DFT results

1. ordered NiIn<sub>0.5</sub>Al<sub>1.5</sub> (No. 42): DFT-PBEsol calculated density 5.864 g/cm^3, mean nearest-neighbor separation 2.506 angstrom, cell length a 4.978 angstrom, b 8.587 angstrom, c lattice constant 8.298 angstrom, ⟨d⟩ from the Ni site to its 10 NNs 2.528 angstrom
2. orthorhombic Ni<sub>4</sub>B<sub>3</sub>: DFT-PBEsol electronic density of states near the Fermi level (within about 0.4 eV) 0.342 states/eV per atom
3. Mn2CoPdNi12 (I4/mmm): DFT-PBEsol calculated density 9.320 g/cm^3, mean nearest-neighbor separation 2.459 angstrom, cell length a 4.974 angstrom, c lattice constant 14.11 angstrom, ⟨d⟩ from the Pd site to its 12 NNs 2.510 angstrom
4. LaRhGe3 (I4mm), -3% biaxial strain in the (110) plane: DFT-r2SCAN volume 19 Å³ per atom
5. ScGa<sub>2</sub>AlO<sub>6</sub> (No. 146): DFT-PBEsol calculated E<sub>g</sub> 3.8 eV
6. ordered Cd<sub>0.5</sub>Zn<sub>0.5</sub>O (No. 8): DFT-PBE (remark: doubtful: the gap is so narrow that the bands may be crossed or inverted) calculated E<sub>g</sub> 0.1 eV
7. defect chalcopyrite HgGa<sub>2</sub>S<sub>4</sub>: DFT (LDA) volume 21 Å³ per atom [lab value: volume 22.21 Å³/atom (diffraction)]
8. GeSi<sub>2</sub>O<sub>6</sub> (No. 21), +2.4% (100) biaxial strain: rigid-ion Morse (force field) E<sub>strain</sub> 10.32 meV per atom, average of the two in-plane principal stresses (tension taken as positive) 4.640 GPa